First-principles data

[DFT (r2SCAN)] Mg5Pd2 (space group P6_3/mmc): volume = 18.9 A^3/atom; vs measured: volume = 18.99 Å³/atom (diffraction)
[r2SCAN+rVV10] SrRh2Sb2 (space group P4/nmm): volume = 21.8 A^3/atom
[DFT (r2SCAN)] CsY3Cu2Te6 (space group C2/m): volume = 33.0 A^3/atom
[DFT (r2SCAN)] BaAu10Pb (space group I4_1/amd): volume = 21.1 A^3/atom